DFT results

HSE06 predicts that neutral Zn on the Te site (site 2 of 4) in HgTe6Zn5 (space group R3) (24-atom supercell, referenced to the pure elements) (remark: doubtful: it includes the strain energy of another functional's geometry) has a formation energy of 4.25 eV. r2SCAN+D3(BJ)-ATM gives C3N2Ti8 (space group C2/m) a volume of 11.9 Å³/atom. r2SCAN+rVV10+SOC predicts that a (001) slab of Mo5V2 (space group C2/m) (slab thickness = 6.8 Å) has a density of states within about 0.2 eV of the Fermi level of 0.952 states/eV per atom. HISS gives Ag2HgLa4Sn (space group Pmmm) a calculated band gap of 0.00 eV. HSE06 predicts that neutral Ag on the Bi site in AgBiLa2 (space group P4/mmm) (32-atom supercell, referenced to the pure elements) (remark: doubtful: it includes the strain energy of another functional's geometry) has a formation energy of 1.86 eV. BEEF-vdW gives As4K7Ta (space group Pmn21) a calculated widest gap near the Fermi level of 1.159 eV and a calculated gap between filled and empty levels of 1.159 eV. Measurements on As4K7Ta (Pmn21) find a band gap of 1.8 eV. r²SCAN predicts that Ag6Cd2HgSn3S6Se6 (space group P1) (remark: doubtful: the gap is so narrow that the bands may be inverted) has a mean electron effective mass of 0.06 m_e. r²SCAN gives GeO14Sc4Si3 (space group R-3m) (remark: doubtful) a mean electron effective mass of 2.63 m_e. PBEsol+DMFT gives the (100) surface of V4Fe4Ir5 (space group I4/m) (4.7 Å film) a calculated band gap of 0.00 eV. HSE06 gives Sb substituting for Sn in NiAs-type SnCu (space group P63/mmc) (1 in 16) a substitution energy of 0.04 eV. HSE06 predicts that AlCoLiNb (space group F-43m) has a calculated widest gap near the Fermi level of 0.967 eV and a calculated gap between filled and empty levels of 0.967 eV. WC gives Th3P4-type Hf3N4 a calculated widest gap near the Fermi level of 1.074 eV and a calculated gap between filled and empty levels of 1.074 eV. Experiment gives it a band gap of 2.05 eV (soft X-ray absorption and emission spectroscopy). sX-LDA predicts that Cs3K2RbSb2 (space group P3m1) has a calculated smallest direct gap of 0.541 eV. r²SCAN gives Mo substituting for Ti in HfZrTi2N4 (space group P4/mmm) (1 in 8) a lattice constant a of 3.129 Å, a lattice constant c of 8.838 Å, a mean distance from the doped site to its 6 nearest neighbours of 2.282 Å and a change in volume per atom of 0.184 %. HSE12 gives the (001) surface of AuAsTe (space group C2/m) (6.6 Å film) a calculated smallest direct gap of 1.760 eV. WC predicts that a (010) slab of Br5P (space group Pbcm) (slab thickness = 8.8 Å) has an ionization energy of 5.83 eV. PBEsol predicts that As2BaNiZn (space group I-4m2) has a formation energy of -0.61 eV/atom. LDA predicts that neutral Nb on the W site in α-LiNbO6W (36-atom host supercell) has a calculated widest gap near the Fermi level of 2.443 eV and a calculated gap between filled and empty levels of 0.000 eV. HSE06 gives the (010) surface of HfNiGe (space group Pnma) (9.6 Å film) a density of states within about 0.2 eV of the Fermi level of 0.319 states/eV per atom. HSE03+SOC gives a (010) slab of Au2BaCa2 (space group Cmc21) (slab thickness = 14.6 Å) (remark: doubtful) a density of states within about 0.2 eV of the Fermi level of 0.647 states/eV per atom. DD-r2SCANH+SOC predicts that GaGe2Na5 (space group P21/m) has a calculated widest gap near the Fermi level of 0.660 eV and a calculated gap between filled and empty levels of 0.660 eV. r2SCAN+rVV10 predicts that a (001) slab of O4TaTi (space group P2/c) (slab thickness = 7.5 Å) has a density of states within about 0.2 eV of the Fermi level of 0.296 states/eV per atom, a spin polarisation near the Fermi level of 98.91 % and a largest spin moment on one atom of 0.844 μB. HSE06 gives a neutral Ge vacancy (next to 3 S and 3 Te) in Ge2SSn2Te3 (space group R3m) (32-atom supercell, referenced to the pure elements) (remark: doubtful: it includes the strain energy of another functional's geometry) a formation energy of 0.51 eV. r2SCAN+D3(BJ) gives a free-standing 2D crystal of MoSeTe (space group P63mc) (4-layer slab) a mean distance to the nearest neighbour of 2.598 Å, a height between the outermost atoms of 23.80 Å and a mean spacing of the layers of 6.782 Å.